Task: estimate the DFT-PBEsol result for Al₅Ga₃N₇P (space group P3m1, trigonal).
Answer: volume 11.8 Å³ per atom

Q: What does PET-OMat-S (machine-learned potential) give for IrNi4CuAl4 (space group Cm) (+3% biaxial strain in the (100) plane)?
A: The volume is 12.6 Å³ per atom.

Task: estimate the DFT-r2SCAN result for wolframite indium niobate (+1% uniaxial strain along [010]).
Answer: volume 12.2 Å³ per atom
As measured, unstrained InNbO4 (P2/c) has a volume of 11.96 Å³/atom (diffraction).

Q: What does SevenNet-l3i5 (machine-learned potential) give for Lu₂La₂SiGeO (space group I4mm, tetragonal)?
A: The volume is 23.2 Å³ per atom.

Q: What does DFT-PBEsol give for ZrCu (space group Cm, monoclinic) (-3% uniaxial strain along [001])?
A: The volume is 16.9 Å³ per atom.

Task: estimate the r²SCAN+D3(BJ) result for Cs₃H₂F (space group Cmcm, orthorhombic).
Answer: volume 29.5 Å³ per atom

Task: estimate the PET-OMat-S (machine-learned potential) result for β-dichromium nitride.
Answer: volume 9.6 Å³ per atom
Experiment gives it a volume of 9.97 Å³/atom (diffraction).

Q: What does rev-vdW-DF2 give for SnTi₂S₃Se₃ (space group P3m1, trigonal) (-1.5% uniaxial strain along [1-100])?
A: The volume is 21.5 Å³ per atom.

Task: estimate the DFT-PBEsol result for Cu2HgGa2S5 (space group Cm).
Answer: volume 19.8 Å³ per atom

Q: What does DFT-r2SCAN give for PdSc₂Sb₃ (space group P4̄m2, tetragonal)?
A: The volume is 22.8 Å³ per atom.

Task: estimate the rev-vdW-DF2 result for Bi₂W (space group I4/mcm, tetragonal).
Answer: volume 25.0 Å³ per atom

Task: estimate the vdW-DF3-opt1 result for Ir₆WMoTi₈ (space group I4/mmm, tetragonal).
Answer: volume 14.9 Å³ per atom

Task: estimate the DFT (LDA) result for CdInPS (space group R3m).
Answer: volume 24.2 Å³ per atom

Q: What does MS-PBEl give for zinc-blende mercury oxide?
A: The volume is 18.4 Å³ per atom.
When HgO (Imm2) is measured, the volume is 16.13 Å³/atom (diffraction).

Task: estimate the DFT (LDA) result for Al₂Rh₃Ir₃ (space group Pmmm, orthorhombic).
Answer: volume 13.5 Å³ per atom

Q: What does PET-OMAD-S (machine-learned potential) give for SnPb₄S₃Se₂ (space group I4/mmm, tetragonal) (at 2 GPa)?
A: The volume is 25.5 Å³ per atom.